First-principles data

Compound & Symmetry & System & Method & Remark & Result & experiment \\
\hline
WO3 & Pm-3m & - & r²SCAN & - & density 6.973 g/cm³; mean distance to the nearest neighbour 1.904 Å; lattice constant a 3.808 Å; shortest distance from W to another atom 1.904 Å & a = 3.772 Å (powder); WO3 (P21/c): density = 7.16 g/cm³ (specific gravity) \\
Cd2Zn2S3Se & P3m1 & -3% biaxial strain in the (0001) plane & PBE+U & - & calculated smallest direct gap 0.667 eV & - \\
MgHgSeTe & P3m1 & - & r²SCAN & - & bulk modulus 42 GPa & - \\
hexagonal yttrium oxide & P$\bar{3}$m1 & 10 GPa & PBE+SOC & - & mean electron mass 0.82 m_e & - \\
Zn$_{5}$S$_{4}$Se & R3m & - & PET-MAD-S 1.6 (machine-learned potential) & - & energy of formation -0.99 eV/atom & - \\
strontium titanate (SrTiO$_{3}$) & R3m & +0.75% equibiaxial strain in (11$\bar{2}$0) & GGA-PBE & without LO-TO splitting & top optical phonon 546 cm-1 & unstrained SrTiO3 (cubic perovskite, Pm-3m): highest zone-centre phonon = 544 cm⁻¹ (single crystal, 300 K, infrared ellipsometry) \\
TiNbC$_{2}$ & P4/mmm & - & GGA-PBE & - & energy of formation -0.79 eV/atom & - \\
ordered In$_{0.5}$Ga$_{0.5}$AlO$_{3}$ & R3 & R3 ordering, 88% unlike pairs & r²SCAN & - & energy relative to the R3 order with 25% unlike pairs 13.84 meV/atom & - \\
tin monoxide (SnO) & - & isolated sheet, +1% in-plane biaxial strain & GGA-PBEsol & without LO-TO splitting & top optical phonon 514 cm-1 & - \\
cubic zirconia & Fm$\bar{3}$m & - & GGA-PBEsol & - & energy of formation -3.51 eV/atom & ZrO2 (phase not stated): formation enthalpy = -1098 kJ/mol (298.15 K) \\
delafossite CuAlO2 & R-3m & +2.4% biaxial strain in the (0001) plane & rigid-ion Morse (force field) & - & volume 10.3 Å³/atom & unstrained CuAlO2 (R-3m): volume = 10.04 Å³/atom (diffraction) \\
zirconium carbide (ZrC) & P6$_{3}$/mmc & 10 GPa & r²SCAN+rVV10 & - & calculated band gap 0.00 eV & - \\
Sn$_{2}$GeS$_{3}$ & P$\bar{3}$m1 & - & AM05 & - & elastic constant C44 58.02 GPa; Poisson's ratio (Hill average) 0.248; longitudinal speed of sound in a polycrystal 4.737 km/s; transverse speed of sound in a polycrystal 2.744 km/s; elastic Debye temperature 320.6 K & - \\
Pb2ZrSnO6 & R3m & -0.75% uniaxial strain along [0001] & GGA-PBE & - & volume 14.6 Å³/atom & - \\
Al$_{4}$TeSe$_{2}$S & P3 & - & PBE+D3(BJ) & - & mean electron mass 0.49 m_e & - \\
PbSrSn$_{2}$O$_{6}$ & P4/mmm & - & LDA & without LO-TO splitting & top optical phonon 765 cm-1 & - \\
Fe8PtNi3 & P-3m1 & - & GGA-PBE & - & density of states within about 0.4 eV of the Fermi level 1.094 states/eV per atom; spin polarisation near the Fermi level -46.95 %; largest spin moment on one atom 2.680 μB & - \\
Al$_{5}$P$_{3}$Sb$_{2}$ & R3m & - & r²SCAN & - & hole mass (harmonic mean over directions) 0.266 m_e & - \\
Ge$_{3}$Si & P6$_{3}$mc & - & PBE0 & - & calculated band gap 1.59 eV & - \\
MoSbBr & P$\bar{6}$m2 & 3 GPa & LDA & - & volume 20.4 Å³/atom & - \\
Mg2SnGeN4 & Pc & +1.5% biaxial strain in the (100) plane, other dimensions held & GGA-PBE & - & calculated smallest direct gap 1.508 eV & - \\
NbWMo5 & Fmm2 & -1.6% uniaxial strain along [001] & GGA-PBEsol & - & lattice constant a 3.157 Å; lattice constant b 4.487 Å; lattice constant c 30.72 Å; density 11.55 g/cm³; mean distance to the nearest neighbour 2.688 Å; shortest distance from W to its first shell of neighbours 2.685 Å & - \\
α-tin & Fd$\bar{3}$m & +1% equibiaxial strain in (111) & GGA-PBEsol & - & calculated band gap 0.00 eV & unstrained Sn (α (gray tin), Fd-3m): band gap = 0.0 eV (zero-gap) \\
Ga$_{2}$SbAs & Pmm2 & -1% equibiaxial strain in (001) & GGA-PBE & - & energy relative to the unstrained cell 1.605 meV/atom; mean in-plane stress, positive in tension -0.905 GPa & - \\